Calculated properties

HSE06+D3(BJ)-ATM gives VMoSe3S (P3m1) (cell parameters taken from WMoSe3S) a net magnetization of 0.17 Bohr magnetons per atom.

LDA predicts that VMnAl2B2 (Amm2) has a net magnetization of 0.14 Bohr magnetons per atom.

PBEsol gives Mn3AlC (Pm-3m) (2.5 GPa) a net magnetization of 0.77 Bohr magnetons per atom. In experiments on Mn3AlC (Pm-3m) at ambient pressure, the saturation moment per atom is 0.726 μB (powder, 77 K, Faraday balance).

r2SCAN+rVV10 predicts that TiCrN2 (P3m1) has a net magnetization of 0.69 Bohr magnetons per atom.